Computed values

compound & space group & system & functional & remark & result & experiment \\
\hline
Ca2CoNi2 & C2/m & - & r2SCAN meta-GGA & not the ground state & bulk elastic modulus 68 GPa & - \\
MoP2 & Cmc21 & -0.5% uniaxial strain along [100] & r2SCAN meta-GGA & - & maximum first-shell Mo–neighbour separation r$_{max}$ 2.509 Å; strain averaged over the two transverse directions 0.103 % & - \\
HfTiHg & P4/nmm & - & MS2 & doubtful: it includes the strain energy of another functional's geometry & formation energy from the elements -0.1 eV/atom & - \\
AuNiPt$_4$ & P4/mmm & - & EAM (force field) & - & mean atomic volume 15 Å³/atom & - \\
AlTi$_2$TaB & P4/mmm & - & r2SCAN meta-GGA & - & lowest Γ-point phonon frequency excluding acoustic modes (imaginary reported as negative) 149.1 1/cm & - \\
TaLuO$_4$ & Cmcm & lattice parameters set to LuVO$_4$ values & DFT (PBEsol) & - & static dielectric constant κ 14 & unstrained TaLuO4 (M'-type fergusonite, P2/a, P2/c): static permittivity = 16.2 (ceramic, 300 K, infrared reflectivity fit) \\
La6AsP3Se2 & C2 & +1.6% biaxial strain in the (100) plane & PET-OMat-S (machine-learned potential) & - & E$_{strain}$ 4.457 meV atom⁻¹; half-trace of the in-plane stress tensor (compression negative) 1.569 GPa & - \\
AlB2-type CaSi$_2$ & P6/mmm & at a pressure of 2.5 GPa & BLYP & - & mean atomic volume 21 Å³/atom & CaSi2 (P-3m1) at ambient pressure: volume = 22.25 Å³/atom (diffraction) \\